formula, symmetry, case, method, remark, result, experimental value
In3BSb4, Pm, -, PET-OMat-S (machine-learned potential), -, arithmetic mean of the Voigt and Reuss shear moduli 22.06 GPa; modulus of elasticity (Hill average) 56.72 GPa, -
cubic K3Sb, No. 225, -, PET-OMAD-S (machine-learned potential), -, arithmetic mean of the Voigt and Reuss shear moduli 6.77 GPa; modulus of elasticity (Hill average) 17.39 GPa; elastic stiffness constant C11 15.91 GPa; elastic stiffness constant C12 12.13 GPa; elastic stiffness constant C44 14.71 GPa, -
Ba2InPO6, No. 123, -, PET-OMAD-S (machine-learned potential), -, arithmetic mean of the Voigt and Reuss shear moduli 74.56 GPa; modulus of elasticity (Hill average) 186.0 GPa; elastic stiffness constant C11 230.2 GPa; elastic stiffness constant C12 95.62 GPa; elastic stiffness constant C13 69.37 GPa; elastic stiffness constant C33 185.8 GPa, -
Na2HCl, R-3m, -, SevenNet-l3i5 (machine-learned potential), -, arithmetic mean of the Voigt and Reuss shear moduli 12.14 GPa; modulus of elasticity (Hill average) 30.91 GPa; elastic stiffness constant C11 45.37 GPa; elastic stiffness constant C12 20.30 GPa; elastic stiffness constant C13 12.78 GPa; elastic stiffness constant C33 29.10 GPa, -
CdSb2, Pna21, -, PET-OMat-S (machine-learned potential), -, arithmetic mean of the Voigt and Reuss shear moduli 14.26 GPa; modulus of elasticity (Hill average) 36.94 GPa; Poisson's ratio (Hill) 0.296; longitudinal sound velocity v_l (polycrystalline) 3.058 km/s; polycrystalline transverse sound velocity 1.647 km/s; Debye temperature Θ_D from the average sound velocity 163.6 K, -
Sn3Ge2C9, No. 160, -, PET-OMat-S (machine-learned potential), -, arithmetic mean of the Voigt and Reuss shear moduli 40.76 GPa; modulus of elasticity (Hill average) 109.1 GPa; elastic stiffness constant C11 243.3 GPa; elastic stiffness constant C12 102.2 GPa; elastic stiffness constant C13 36.59 GPa; elastic stiffness constant C33 195.6 GPa, -
hexagonal CdTe, -, Cmc2₁ starting structure, r2SCAN, -, arithmetic mean of the Voigt and Reuss shear moduli 13.57 GPa; modulus of elasticity (Hill average) 36.63 GPa; elastic stiffness constant C11 59.23 GPa; elastic stiffness constant C12 33.32 GPa; elastic stiffness constant C13 27.14 GPa, "CdTe (F-43m): shear modulus 13.9 GPa (polycrystal), Young's modulus 38 GPa (polycrystal, 298 K)"
wurtzite CdS, P63mc, -, r2SCAN, -, arithmetic mean of the Voigt and Reuss shear moduli 16.88 GPa; modulus of elasticity (Hill average) 46.31 GPa; elastic stiffness constant C11 84.24 GPa; elastic stiffness constant C12 51.89 GPa; elastic stiffness constant C13 44.67 GPa, "shear modulus 15 GPa (hexagonal, polycrystal, 293 K), Young's modulus 42 GPa (hexagonal, polycrystal, 293 K), C11 90.7 GPa, C12 58.1 GPa (hexagonal, single crystal, constant electric field), C13 46.2 GPa (hexagonal, single crystal, constant electric field)"
La2PdZn, No. 123, -, PET-OMat-S (machine-learned potential), -, arithmetic mean of the Voigt and Reuss shear moduli 11.32 GPa; modulus of elasticity (Hill average) 31.64 GPa; elastic stiffness constant C11 78.87 GPa; elastic stiffness constant C12 45.97 GPa; elastic stiffness constant C13 43.62 GPa; elastic stiffness constant C33 53.34 GPa, -
ordered Sn0.125Si0.875, No. 215, fixed GeSi7 cell, GFN1-xTB (tight binding), -, arithmetic mean of the Voigt and Reuss shear moduli 38.04 GPa; modulus of elasticity (Hill average) 101.3 GPa; elastic stiffness constant C11 138.3 GPa; elastic stiffness constant C12 80.86 GPa; elastic stiffness constant C44 45.89 GPa; Poisson's ratio (Hill) 0.331, -
B2 TiZn, No. 221, -, PET-OMat-S (machine-learned potential), -, arithmetic mean of the Voigt and Reuss shear moduli 50.67 GPa; modulus of elasticity (Hill average) 132.0 GPa; elastic stiffness constant C11 136.9 GPa; elastic stiffness constant C12 98.65 GPa; elastic stiffness constant C44 94.90 GPa; Poisson's ratio (Hill) 0.302, -
PtNi3Ge2Si2, No. 6, -, PET-OMat-S (machine-learned potential), -, arithmetic mean of the Voigt and Reuss shear moduli 58.16 GPa; modulus of elasticity (Hill average) 154.4 GPa; Poisson's ratio (Hill) 0.327; longitudinal sound velocity v_l (polycrystalline) 5.112 km/s; polycrystalline transverse sound velocity 2.592 km/s; Debye temperature Θ_D from the average sound velocity 361.2 K, -
HfPtS4, No. 10, -, MACE-MPA-0+D3(BJ) (machine-learned potential), -, arithmetic mean of the Voigt and Reuss shear moduli 23.04 GPa; modulus of elasticity (Hill average) 59.86 GPa; Poisson's ratio (Hill) 0.299, -
TaW2CuAl7, No. 8, -, PET-OMAD-S (machine-learned potential), -, arithmetic mean of the Voigt and Reuss shear moduli 90.19 GPa; modulus of elasticity (Hill average) 224.9 GPa, -
PbCaSn2O6, P4/mmm, -, LDA, -, arithmetic mean of the Voigt and Reuss shear moduli 90.63 GPa; modulus of elasticity (Hill average) 232.2 GPa; elastic stiffness constant C11 335.6 GPa; elastic stiffness constant C12 98.57 GPa; elastic stiffness constant C13 97.04 GPa, -
Be2TaVP2, No. 187, -, MACE-MPA-0 (machine-learned potential), doubtful: it relaxed to a cell whose proportions differ from the given one's by over 8%, arithmetic mean of the Voigt and Reuss shear moduli 151.4 GPa; modulus of elasticity (Hill average) 352.4 GPa; elastic stiffness constant C11 405.5 GPa; elastic stiffness constant C12 86.11 GPa; elastic stiffness constant C13 87.56 GPa; elastic stiffness constant C33 268.5 GPa, -
MgGeO3, No. 12, fixed MgSiO3 cell, PBE, -, arithmetic mean of the Voigt and Reuss shear moduli 70.90 GPa; modulus of elasticity (Hill average) 185.6 GPa; Poisson's ratio (Hill) 0.309; longitudinal sound velocity v_l (polycrystalline) 7.433 km/s; polycrystalline transverse sound velocity 3.910 km/s, "unstrained MgGeO3 (ilmenite structure, R-3): longitudinal speed of sound 7.97 km/s (polycrystal), transverse speed of sound 4.21 km/s (polycrystal)"
InRu, Pm-3m, -, PET-OMat-S (machine-learned potential), -, arithmetic mean of the Voigt and Reuss shear moduli 67.05 GPa; modulus of elasticity (Hill average) 175.7 GPa; elastic stiffness constant C11 211.3 GPa; elastic stiffness constant C12 126.1 GPa; elastic stiffness constant C44 90.87 GPa; Poisson's ratio (Hill) 0.310, -
CaHfPd10, No. 191, -, PET-OMat-S (machine-learned potential), -, arithmetic mean of the Voigt and Reuss shear moduli 52.13 GPa; modulus of elasticity (Hill average) 138.5 GPa; elastic stiffness constant C11 210.9 GPa; elastic stiffness constant C12 107.6 GPa; elastic stiffness constant C13 82.17 GPa; elastic stiffness constant C33 242.8 GPa, -
cubic perovskite BaRuO3, Pm-3m, -, AM05, doubtful, arithmetic mean of the Voigt and Reuss shear moduli 91.78 GPa; modulus of elasticity (Hill average) 234.4 GPa; elastic stiffness constant C11 288.0 GPa; elastic stiffness constant C12 118.8 GPa; elastic stiffness constant C44 96.90 GPa; Poisson's ratio (Hill) 0.277, -
Cd3SeTe2, Imm2, on the lattice of Hg3SeTe2, PBE, -, arithmetic mean of the Voigt and Reuss shear moduli 13.95 GPa; modulus of elasticity (Hill average) 36.86 GPa; Poisson's ratio (Hill) 0.321; longitudinal sound velocity v_l (polycrystalline) 3.146 km/s; polycrystalline transverse sound velocity 1.616 km/s, -
rock-salt TiN, -, -, MACE-MPA-0 (machine-learned potential), -, arithmetic mean of the Voigt and Reuss shear moduli 163.9 GPa; modulus of elasticity (Hill average) 401.4 GPa; elastic stiffness constant C11 542.8 GPa; elastic stiffness constant C12 92.23 GPa; elastic stiffness constant C44 132.3 GPa; Poisson's ratio (Hill) 0.224, "shear modulus 176.2 GPa, Young's modulus 350 GPa, C11 625 GPa (cubic), C12 165 GPa (cubic), C44 163 GPa (cubic), Poisson's ratio 0.23 (298 K)"
Lu2YN3, No. 71, -, PBE, -, arithmetic mean of the Voigt and Reuss shear moduli 132.7 GPa; modulus of elasticity (Hill average) 314.0 GPa, -
LuHf2Zr, No. 25, -, SevenNet-0 (machine-learned potential), -, arithmetic mean of the Voigt and Reuss shear moduli 10.30 GPa; modulus of elasticity (Hill average) 29.72 GPa; Poisson's ratio (Hill) 0.443; longitudinal sound velocity v_l (polycrystalline) 3.047 km/s; polycrystalline transverse sound velocity 0.978 km/s; Debye temperature Θ_D from the average sound velocity 114.9 K, -
TaSF2, No. 123, -, PET-MAD-S 1.6 (machine-learned potential), -, arithmetic mean of the Voigt and Reuss shear moduli 43.17 GPa; modulus of elasticity (Hill average) 114.7 GPa; elastic stiffness constant C11 254.8 GPa; elastic stiffness constant C12 21.63 GPa; elastic stiffness constant C13 23.55 GPa; elastic stiffness constant C33 370.2 GPa, -
ordered InP0.5As0.5, No. 5, -, GFN1-xTB (tight binding), -, "arithmetic mean of the Voigt and Reuss shear moduli 18.82 GPa; modulus of elasticity (Hill average) 51.10 GPa; Poisson's ratio (Hill) 0.358; hardness (Vickers, empirical estimate) 2.842 GPa; longitudinal sound velocity v_l (polycrystalline) 4.078 km/s; polycrystalline transverse sound velocity 1.919 km/s", -
CaAl2Si2-type BaMg2As2, P-3m1, -, MACE-MPA-0 (machine-learned potential), -, arithmetic mean of the Voigt and Reuss shear moduli 31.64 GPa; modulus of elasticity (Hill average) 78.67 GPa; elastic stiffness constant C11 91.78 GPa; elastic stiffness constant C12 32.17 GPa; elastic stiffness constant C13 32.11 GPa; elastic stiffness constant C33 83.68 GPa, -
wurtzite Si0.5Ge0.5, -, -, r2SCAN, -, "arithmetic mean of the Voigt and Reuss shear moduli 63.88 GPa; modulus of elasticity (Hill average) 153.2 GPa; relative total energy (P3m1 phase taken as zero) 0.07 meV atom⁻¹; Poisson's ratio (Hill) 0.199; hardness (Vickers, empirical estimate) 9.646 GPa", -
ordered HfSnS3.5Se0.5, No. 8, -, SevenNet-l3i5 (machine-learned potential), -, arithmetic mean of the Voigt and Reuss shear moduli 19.68 GPa; modulus of elasticity (Hill average) 49.86 GPa; Poisson's ratio (Hill) 0.267; longitudinal sound velocity v_l (polycrystalline) 3.489 km/s; polycrystalline transverse sound velocity 1.968 km/s; Debye temperature Θ_D from the average sound velocity 224.6 K, -
ordered Mg0.75Hg0.25F2, No. 12, -, SevenNet-l3i5 (machine-learned potential), -, arithmetic mean of the Voigt and Reuss shear moduli 33.72 GPa; modulus of elasticity (Hill average) 88.53 GPa, -
LuYOsMg, No. 216, -, PET-MAD-S 1.6 (machine-learned potential), -, arithmetic mean of the Voigt and Reuss shear moduli 29.02 GPa; modulus of elasticity (Hill average) 78.06 GPa; elastic stiffness constant C11 129.8 GPa; elastic stiffness constant C12 60.81 GPa; elastic stiffness constant C44 25.86 GPa; Poisson's ratio (Hill) 0.345, -